At the HSE06@PBE level, a 2D sheet of GeInSbTe4 shows a theoretical E_g^dir of 1.058 eV.
At the PBE level, Mg2Zn3S4Se in R3m (under biaxial strain of +4.5% in the (0001) plane, other dimensions fixed) shows an electron effective mass m* of 0.17 mₑ.
At the PBE level, RuRh2Al3 in Cmmm shows a heat of formation of -0.98 eV/atom.
According to EAM (force field), γ-TiCu has a volume per atom of 14.8 Å^3/atom. Experimentally, it has a volume of 14.22 Å³/atom (diffraction).
According to rev-vdW-DF2, Hf4ZrN5 in R-3m (at 6 GPa) has a volume per atom of 11.3 Å^3/atom.
According to HSE06@PBE, BaH2GeO4 in I-42d (under 6 GPa) has a theoretical E_gap of 6.43 eV.
According to rigid-ion Morse (force field), CuAlO2 in Pna21 (remark: doubtful: it relaxed to a cell whose proportions differ from the given one's by over 8%) has a volume per atom of 9.2 Å^3/atom. In the lab, CuAlO2 (R-3m) shows a volume of 10.04 Å³/atom (diffraction).
According to PBEsol, normal spinel MgGa2O4 (under 6 GPa) has an a of 8.277 Å, a theoretical density of 5.335 g/cm3, an average nearest-neighbor distance ⟨d_NN⟩ of 1.957 Å, a minimum first-shell coordination distance d_min of Mg of 1.945 Å, a largest Mg–ligand distance in the first coordination shell of 1.945 Å and a volume strain ε_V of -3.123 %. Experimentally, MgGa2O4 (spinel, Fd-3m) at ambient pressure has a = 8.28 Å (polycrystal) and a density of 5.298 g/cm³ (X-ray density).
At the LAK level, scheelite-type NaReO4 (remark: doubtful: it includes the strain energy of another functional's geometry) shows a heat of formation of -2.05 eV/atom. As measured, it has a formation enthalpy of -249.4 kcal/mol (298 K).
At the PET-OMat-S (machine-learned potential) level, A-site-ordered perovskite BaLaCo2O6 in P4/mmm (+4.5% shear strain between [001] and [110]) shows an E_strained − E_unstrained of 7.039 meV atom⁻¹ and a τ_shear of 4.102 GPa.
At the LDA level, Hg4Cr2As3I3 in Pm (under biaxial strain of +0.75% in the (100) plane) shows a net magnetic moment μ of 0.66 μ_B/atom.
According to PBEsol, Pb4SSe3 in I4/mmm has a relative energy E_rel (reference: Pmm2 ordering) of 0.291 meV atom⁻¹.
At the PBE level, wurtzite ZnO in P63mc ([11-20], [0001] shear strain component = +4.5%) shows a theoretical E_g^dir of 0.847 eV. Measurements on unstrained ZnO (wurtzite, P63mc) find a band gap of 3.37 eV (bulk).
At the PBEsol level, Sc4N3F3 in C2 shows a heat of formation of -2.55 eV/atom.
According to MS2, a 2D sheet of Mo2S3Se (isotropic in-plane strain of -2.4%) (remark: doubtful) has an electron affinity of 4.25 eV.
According to PET-MAD-S 1.6 (machine-learned potential), KPb2PCl2 in P-6m2 (at 4 GPa) has a wavenumber of the lowest-lying optical phonon at the Brillouin zone centre (negative if imaginary) of 47.67 cm^-1.